We ran DFT (LDA) on a 2D sheet of Sc4Sb4Se8TeS3 and found that its computed band gap is 1.17 eV.

When BiSb5Te9 in Cm is calculated with DFT-r2SCAN, the computed band gap is 0.36 eV.

When PdPtSe2S2 in P-1 is calculated with DFT-PBE, the computed band gap is 0.00 eV.

When a 2D sheet of TiFeI6 in R3 (2 layers) is calculated with rVV10, the computed band gap is 0.00 eV.

We ran r2SCAN+D3(BJ) on ordered Ta0.25Nb0.75S2 in P-3m1 and found that its computed band gap is 0.00 eV.

When a (100)-oriented surface of rutile-type silicon dioxide (8.5 Å film) is calculated with PBE0@PBE, the computed band gap is 7.27 eV. Experiment gives bulk SiO2 (P42/mnm) an optical gap of 8.75 eV (single crystal, 290 K, optical absorption threshold).

We ran PBEsol0 on cubic CsPbBr3 in Pm-3m and found that its computed band gap is 2.60 eV.

We ran HSE06@PBE on Li3AgCl3Br in I4mm and found that its computed band gap is 3.80 eV.

We ran DFT-PBEsol on the (100) surface of Re3Ir in I4/mmm (3.9 Å film) and found that its computed band gap is 0.00 eV.

When the (101) surface of LiMgN in P42/mmc (8.6 Å film) is calculated with HSE06@PBE, the computed band gap is 2.15 eV. Experiment gives bulk LiMgN (alloy, Fm-3m) a band gap of 3.3 eV.

We ran GLLB-SC on a (110) slab of lithium iodide (about 11 Å thick) and found that its computed band gap is 6.82 eV.

We ran DFT-r2SCAN on a (110) slab of sodium telluride (about 8 Å thick) and found that its computed band gap is 2.39 eV.

When Ga5Al3N3Sb3As2 in P3m1 is calculated with DFT-HSE06, the computed band gap is 0.00 eV.

When Pb3Hf2TiO9 in Cm is calculated with DFT-PBEsol, the computed band gap is 2.69 eV.

When In3Ga3Al2N8 in Pm is calculated with HSE06@PBE, the computed band gap is 2.03 eV.

When a 2D sheet of ReCrO6 is calculated with RPBE, the computed band gap is 0.00 eV.